Task: estimate the MEAM (force field) result for D022-ordered Ni₃Cr (remark: not the ground state).
Answer: atomic volume 11.1 Å³ per atom

Q: What does MACE-MPA-0+D3(BJ) (machine-learned potential) give for gamma-Y₂Si₂O₇?
A: The atomic volume is 13.1 Å³ per atom.
In experiments on Y2Si2O7 (C2/m), the volume is 12.92 Å³/atom (280 K, diffraction).

Task: estimate the DFT-r2SCAN result for V2CSi (R-3m).
Answer: atomic volume 11.4 Å³ per atom

Task: estimate the DFT-PBEsol result for TiZrMgO₅ (Amm2).
Answer: atomic volume 12.4 Å³ per atom